First-principles data

According to PET-OMAD-S (machine-learned potential), tetragonal Ga<sub>6</sub>AuLa in #123 has a volume of 19.4 Å³/atom.
At the HSE06 level, monoclinic Cu<sub>2</sub>NiTi in #11 (-1% isotropic strain within the (001) plane) shows a volume of 12.5 Å³/atom.
According to r2SCAN, β-triberyllium dinitride (+1.5% isotropic strain within the (0001) plane) has a volume of 7.0 Å³/atom. When unstrained Be3N2 (Ia-3) is measured, the volume is 6.75 Å³/atom (diffraction).
At the EAM (force field) level, Fe2Mo in P63/mmc (+1.5% biaxial strain in the (11-20) plane) shows a volume of 13.4 Å³/atom.
At the MACE-MPA-0 (machine-learned potential) level, orthorhombic TlK<sub>2</sub>PO<sub>4</sub> in #44 (-0.75% isotropic strain within the (001) plane) shows a volume of 18.0 Å³/atom.
According to PBEsol, trigonal Al<sub>6</sub>Cu<sub>2</sub>CoIr in #164 (ordered P-3m1 structure with 33% unlike-atom pairs) has a volume of 14.5 Å³/atom.
According to SevenNet-l3i5 (machine-learned potential), trigonal MgGeTeO<sub>6</sub> in #149 has a volume of 11.3 Å³/atom.
At the PET-OMat-S (machine-learned potential) level, rhombohedral Pt<sub>4</sub>GeTe<sub>5</sub> in #166 (+2.4% isotropic strain within the (11-20) plane) shows a volume of 23.1 Å³/atom.
According to PBEsol+U, cubic AgPt<sub>4</sub>Ba in #216 has a volume of 18.7 Å³/atom.
According to r2SCAN, orthorhombic Cu<sub>3</sub>Pt in #25 ([010] axis strained uniaxially by -1%) has a volume of 12.6 Å³/atom.
At the PBEsol level, Sc4Ti2N in I4/mmm shows a volume of 19.7 Å³/atom.
According to PBEsol, trigonal Nb<sub>3</sub>TiCN<sub>3</sub> in #156 (+1.6% isotropic strain within the (0001) plane) has a volume of 10.6 Å³/atom.